Computed values

compound; symmetry; system; theory; remark; result; measured
Pr2HgSi2(301) surface; P4/mbm; -; DFT (r2SCAN); -; surface energy σ 1.03 J m-2; -
Ag4BiIn3(SeO4)8; C2/m; -; r2SCANh; -; magnetization M 0.00 μB/atom; -
ScMg3; Fm-3m; -; DFT (r2SCAN); -; volume 22.4 A^3/atom; -
Nb7Pt; R-3m; -; DFT (r2SCAN); -; magnetization M 0.00 μB/atom; -
stannite Cu2CdGeTe4; -; -; DFT (PBEsol); -; bulk modulus 54 GPa; -
LaIn4; Imma; (001) surface; DFT (r2SCAN); -; workfunction 4.00 eV; -
BaGe2P2; P4_2mc; -; DFT (r2SCAN); -; "ρ 4.57 g/cm³; energy relative to competing phases -21 meV/atom; energy of cohesion 3.94 eV atom⁻¹"; density 4.6 g/cm³ (single crystal, measured density)
Ho3CBi; Pm-3m; -; RPA on RPBE's orbitals, for r2SCAN+rVV10's lowest face; -; surface energy in the random phase approximation 0.94 J m-2; -
Rh7Zn; Fm-3m; -; DFT (r2SCAN); -; bulk modulus 259 GPa; -
Ag2CdSiTeSe3; Cm; Bi atom occupying a Te lattice site; the study of a defect (r2SCAN+rVV10, against HSE06's band edges); -; defect formation energy E_f (E_F at midgap, most favorable chemical potentials) 1.51 eV; -
HoCuS2; Pnma; -; DFT (r2SCAN); -; heat of formation -1.61 eV atom⁻¹; -
VTe2; C2/m; (001) surface; r2SCAN+rVV10; -; workfunction 5.18 eV; VTe2 (P-3m1): work function 4.7 eV (film, 1 layer, (001) face, 300 K, synchrotron photoemission)
β-BaCu2S2; -; face: (1 0 3), atoms: as cut; a search for surface states (r2SCAN+rVV10); -; calculated surface bandgap E_g 0.43 eV; -
Ba2Ag2Te3(40-3) surface; C2/m; -; DFT (r2SCAN); perhaps lowered by a distortion; surface energy σ 0.33 J m-2; -
PtGeTe(100) surface; P2_13; -; DFT (r2SCAN); on (100), next to Pt; "E_a(H2(g) dissociative adsorption, r2SCAN) 0.374 eV; E_TS(H2 dissociation, r²SCAN) 0.37 eV"; -
ZrSi2O6(100) surface; C2/c; -; DFT (r2SCAN); -; surface energy σ 1.04 J m-2; -